## Zr2BaSrO6 [I-42m, No. 121]
LDA results
calculated smallest direct gap: 3.375 eV

## sodium bismuth disulfide [R-3m, No. 166]
HSE03 results
calculated smallest direct gap: 2.121 eV
experiment: NaBiS2 (alloy, Fm-3m): band gap = 1.4 eV (nanostructure, optical absorption)

## PdF2-type magnesium difluoride
GGA-PBE results
calculated smallest direct gap: 7.043 eV
experiment: MgF2 (P42/mnm): optical gap = 11.8 eV (single crystal)

## Ga2InAlP4 [P3m1]
GGA-PBEsol results
calculated smallest direct gap: 0.843 eV

## α-lithium metaaluminate, +2.4% uniaxial strain along [1-100]
HSE06@PBE results
calculated smallest direct gap: 7.741 eV

## ordered Ba0.5Ca0.5F2 [P4/mmm, No. 123]
HSE06@PBE results
calculated smallest direct gap: 8.603 eV

## Cd2MgGeO4 [Amm2, No. 38]
GGA-PBE results
calculated smallest direct gap: 0.588 eV

## Al2B3N5 [C2, No. 5], +3% biaxial strain in the (001) plane, other dimensions held
GGA-PBEsol results
calculated smallest direct gap: 3.684 eV